chalcopyrite zinc silicon diphosphide (I-42d) by DFT (r2SCAN) -> calculated band gap Eg 1.55 eV [measured: band gap 2.1 eV (chalcopyrite)]
Mo2N (I41/amd) by HSEsol -> lattice parameter a 4.180 Å, lattice constant c 7.927 Å [measured: a = 4.204 Å (β, tetragonal)]
K3SmAs2S8 (C2/c) by revPBE (remark: 4f levels left out) -> calculated band gap Eg 1.82 eV [measured: band gap 2.2 eV (UV/vis/NIR spectroscopy)]
ε-iron monosilicide (P2₁3) by RPBE -> calculated minimum direct band gap 0.18 eV [measured: smallest direct gap 0.07 eV (cubic FeSi (B20), single crystal, 7 K, spectroscopic ellipsometry)]
zircon-type ytterbium vanadate by PBE+D3 -> magnetization M 0.17 μB per atom
beta-dipotassium chromate by PBE+U (remark: of the electrons alone, at long wavelengths) -> refractive index 1.64, birefringence δ 0.0149 [measured: refractive index 1.722 (tarapacaite, α, orthorhombic, single crystal, at 589 nm)]
antimony telluride iodide (SbTeI) (C2/m) by HSE06+D3 -> calculated band gap Eg 1.05 eV [measured: SbTeI (phase not stated): optical gap 1.25 eV (along c, E parallel to c)]
Ba₈Sn₄S₁₅ (Pca2₁) by r²SCANh -> calculated band gap Eg 2.99 eV [measured: band gap 2.31 eV (orthorhombic)]
defect chalcopyrite mercury gallium sulfide (I-4), on the r2SCAN structure by HSE06 with spin-orbit coupling -> calculated band gap Eg 2.63 eV [measured: band gap 2.84 eV]
α-calcium silicon nitride, on the r2SCAN structure by an optimally tuned hybrid -> calculated minimum direct band gap 5.34 eV [measured: optical gap 4.16 eV (orthorhombic, powder, diffuse reflection spectrum)]
Ir3Ge7-type trimolybdenum heptaantimonide by MS2 -> volume 21.8 Å³/atom
2D layered perovskite caesium antimony iodide, on the r2SCAN+rVV10 structure by G0W0 from r²SCAN -> calculated minimum direct band gap 2.41 eV
orthorhombic perovskite strontium hafnium oxide (Pnma) by revPBE+D3 -> volume 13.8 Å³/atom
β-dimagnesium silicide by BEEF-vdW -> elastic stiffness constant C33 114 GPa, elastic stiffness constant C44 48.1 GPa, elastic stiffness constant C66 48.1 GPa [measured: C44 46.4 GPa (sound velocities)]
marcasite-type osmium diphosphide (Pnnm) by vdW-DF3-opt2 -> calculated band gap Eg 0.76 eV [measured: band gap 1.2 eV (powder, 300 K, optical reflectance)]
rutile zinc(II) fluoride by MS2 -> elastic stiffness constant C33 204 GPa, elastic stiffness constant C44 34.8 GPa, elastic stiffness constant C66 79.8 GPa [measured: C33 192.2 GPa, C44 39.5 GPa, C66 80.7 GPa]
columbite-type nickel(II) niobate by HSEsol -> calculated minimum direct band gap 4.35 eV [measured: band gap 2.2 eV (columbite-type orthorhombic)]
RbPb₂Cl₅ (P2₁/c), on the r2SCAN+rVV10 structure by an optimally tuned hybrid with spin-orbit coupling -> calculated minimum direct band gap 5.26 eV [measured: band gap 4.83 eV (monoclinic)]
CsTa3O6(SeO3)2 (P-3m1) by HSEsol -> volume 15.5 Å³/atom [measured: volume 15.47 Å³/atom (293 K, diffraction)]
sillenite-type Bi₁₂TiO₂₀ by BLYP -> lattice parameter a 10.569 Å [measured: a = 10.176 Å (γ, bcc sillenite)]
cerium monosilicide (CeSi) (Pnma) by PBE+D3 -> magnetization M 0.34 μB per atom [measured: saturation moment per atom 0.875 μB (orthorhombic FeB-type, single crystal)]
Fe2P-type Pd₂Ge by vdW-DF2 -> magnetization M 0.00 μB per atom
pyrite ferrous disulfide by BLYP -> lattice parameter a 5.539 Å [measured: a = 5.417 Å (pyrite)]
KNbO3 (Pm-3m) by r²SCAN+rVV10 -> bulk elastic modulus 200 GPa [measured: KNbO3 (orthorhombic, Amm2): bulk modulus 143 GPa (300 K, isothermal, Murnaghan fit to 12 GPa, high-pressure X-ray diffraction)]
Cs2NaBiCl6 (Fm-3m), on the r2SCAN+rVV10 structure by r²SCAN0 -> calculated minimum direct band gap 5.87 eV
FeSb2O4 (P42/mbc) by DFT (LDA) -> magnetization M 0.09 μB per atom
neodymium ditelluride (NdTe₂) (P4/nmm) by HSE06, corrected for spin-orbit coupling (remark: 4f levels left out) -> calculated band gap Eg 0.00 eV [measured: band gap 0.48 eV]
xenotime ytterbium(III) phosphate by r²SCAN+D4 (remark: without LO-TO splitting) -> highest Γ-point phonon frequency 1069 cm-1 [measured: highest zone-centre phonon 1065 cm⁻¹ (295 K, micro-Raman)]
C16 Zr₂Ni by r²SCAN-L -> lattice parameter a 6.491 Å, lattice constant c 5.262 Å [measured: a = 6.509, c = 5.259 Å (303 K, powder XRD)]
K₃B₆O₁₀Br (R3m), on the r2SCAN structure by G0W0 from r²SCAN, plus r²SCAN's shift by spin-orbit coupling -> calculated minimum direct band gap 8.46 eV
scheelite lithium gadolinium tetrafluoride by RPBE -> elastic stiffness constant C33 122 GPa, elastic stiffness constant C44 31.2 GPa, elastic stiffness constant C66 24.0 GPa
caesium hexafluorohafnate (Cs₂HfF₆) (P-3m1) by r²SCAN0 -> calculated minimum direct band gap 10.89 eV